Q: What does DFT-PBEsol give for β-Sn (-1% uniaxial strain along [001]) (remark: without LO-TO splitting)?
A: The highest-frequency Γ mode without LO–TO splitting is 131 1/cm.
As measured, unstrained Sn (beta-Sn, body-centred tetragonal, I41/amd) has a highest zone-centre phonon of 125.1 cm⁻¹ (300 K, Raman scattering).